ordered In0.4Al0.6As0.6P0.4 (R3m), +1% biaxial strain in the (0001) plane, other dimensions held / DFT (r2SCAN) (remark: without LO-TO splitting) / maximum zone-center phonon frequency (no LO-TO splitting) 443 1/cm
Cu1 Rh3 Y2 (R-3m) / DFT (PBEsol) (remark: without LO-TO splitting) / maximum zone-center phonon frequency (no LO-TO splitting) 287 1/cm
chalcopyrite magnesium germanium phosphide / DFT (PBEsol) (remark: without LO-TO splitting) / maximum zone-center phonon frequency (no LO-TO splitting) 380 1/cm
ordered ZnS0.4Se0.4Te0.2 (R3m) / DFT (r2SCAN) (remark: without LO-TO splitting) / maximum zone-center phonon frequency (no LO-TO splitting) 330 1/cm
PbSnO3 (lead metastannate) (R-3), at 6 GPa / DFT (r2SCAN) (remark: without LO-TO splitting) / maximum zone-center phonon frequency (no LO-TO splitting) 654 1/cm
Co2 Ge2 In1 (P-3m1) / PET-OMat-S (machine-learned potential) (remark: without LO-TO splitting) / maximum zone-center phonon frequency (no LO-TO splitting) 313 1/cm
C1 Ru1 Ti1 V1 (P-3m1) / DFT (PBEsol) (remark: without LO-TO splitting) / maximum zone-center phonon frequency (no LO-TO splitting) 678 1/cm
Mg1 Sm2 Y1 (P4mm) / hybrid DFT (HSE06) (remark: without LO-TO splitting) / maximum zone-center phonon frequency (no LO-TO splitting) 199 1/cm
As2 In6 P3 Sb1 (P-4m2) / PET-MAD-S 1.6 (machine-learned potential) (remark: without LO-TO splitting) / maximum zone-center phonon frequency (no LO-TO splitting) 314 1/cm
Ga1 Sc3 (I4/mmm) / DFT (PBEsol) (remark: without LO-TO splitting) / maximum zone-center phonon frequency (no LO-TO splitting) 279 1/cm
Pt1 W5 (Cmmm) / DFT (PBEsol) (remark: without LO-TO splitting) / maximum zone-center phonon frequency (no LO-TO splitting) 203 1/cm
SrHfNb2O8 (P-3m1) / r2SCAN+D3(BJ) (remark: without LO-TO splitting) / maximum zone-center phonon frequency (no LO-TO splitting) 961 1/cm
alpha-tin monosulfide (Pnma) / PET-OMAD-S (machine-learned potential) (remark: doubtful: it relaxed to a cell whose proportions differ from the given one's by over 8%; without LO-TO splitting) / maximum zone-center phonon frequency (no LO-TO splitting) 276 1/cm
Ba1 I1 Pb1 (R-3m) / r2SCAN+D3(BJ) (remark: without LO-TO splitting) / maximum zone-center phonon frequency (no LO-TO splitting) 119 1/cm
SiO2 (I41/amd) / PET-OMat-S (machine-learned potential) (remark: without LO-TO splitting) / maximum zone-center phonon frequency (no LO-TO splitting) 901 1/cm [observed: SiO2 (rutile (stishovite), P42/mnm): highest zone-centre phonon = 967 cm⁻¹ (Raman scattering)]
eta-Ti3N2 (R-3m), at 10 GPa / DFT (r2SCAN) (remark: without LO-TO splitting) / maximum zone-center phonon frequency (no LO-TO splitting) 583 1/cm